Simulation summary

InAl4P4Sb [No. 160], [11-20] axis strained uniaxially by -1.5%
functional: GAM
V/N: 23.2 Å³ per atom

Ga3AlB3N7 [No. 160]
functional: DFT-PBEsol
V/N: 8.9 Å³ per atom

Hg2Zn4S3Se3 [No. 156], [0001] axis strained uniaxially by -2%
functional: Stillinger-Weber (force field)
V/N: 22.9 Å³ per atom

SnSeS4 [No. 10]
functional: r2SCAN+rVV10+SOC
V/N: 22.2 Å³ per atom

Ge3Si [No. 156], biaxial ε∥ = -1%, (0001) plane
functional: Tersoff (force field)
V/N: 21.6 Å³ per atom

HgBe3S2Se2 [No. 25], biaxial ε∥ = +1.6%, (001) plane
functional: DFT (LDA)
V/N: 17.8 Å³ per atom

Cs2K2Mg4SbAs3 [No. 107], biaxial ε∥ = +0.75%, (001) plane
functional: PET-OMAD-S (machine-learned potential)
V/N: 30.2 Å³ per atom

BaCu2InS4 [I222]
functional: DFT-PBEsol
V/N: 21.4 Å³ per atom

CaGa2O4 [No. 227]
functional: r2SCAN+rVV10
V/N: 11.6 Å³ per atom
expt.: CaGa2O4 (P21/c): volume 13.29 Å³/atom (diffraction)

brownmillerite-type Sr2In2O5, [100] axis strained uniaxially by -1.6%
functional: DFT-PBEsol
V/N: 15.3 Å³ per atom
expt.: unstrained Sr2In2O5 (Ima2): volume 15.46 Å³/atom (diffraction)

Nb2Tl [No. 139]
functional: DFT-r2SCAN
V/N: 19.7 Å³ per atom

Cd3Zn2STe4 [No. 8]
functional: Stillinger-Weber (force field)
V/N: 29.7 Å³ per atom

InAlS2 [C2]
functional: DFT-PBEsol
V/N: 25.4 Å³ per atom

La2SbO2 [I4/mmm]
functional: DFT-HSE06
V/N: 23.0 Å³ per atom

Ti2Pt2NiCuAl2 [No. 115], [001] axis strained uniaxially by -2%
functional: HSEsol
V/N: 13.7 Å³ per atom

In2Al3As3P2 [R3m]
functional: DFT-HSE06
V/N: 24.0 Å³ per atom